DFT results

formula & symmetry & theory & remark & result & expt. \\
\hline
LaRh$_2$Li$_4$ & #139 & PBEsol & without LO-TO splitting & top zone-centre optical mode 466 cm^-1 & - \\
Tl$_3$SbS$_3$ & #160 & PBE0 & - & calculated band gap 2.7 eV & band gap 1.78 eV (optical spectroscopy) \\
Ba$_2$ZrS$_2$Se$_2$ & #139 & r2SCAN & - & D$_{calc}$ 4.757 g/cm³; average nearest-neighbor distance 2.769 Å; unit cell dimension a 4.993 Å; lattice constant c 16.46 Å; average Zr-site bond length (6 nearest neighbors) 2.569 Å & - \\
Sc$_3$Co$_2$Pd & #123 & r2SCAN & - & unit cell dimension a 3.196 Å; lattice constant c 9.593 Å; D$_{calc}$ 6.086 g/cm³; average nearest-neighbor distance 2.737 Å; average distance from Pd to its 14 nearest neighbors 2.993 Å & - \\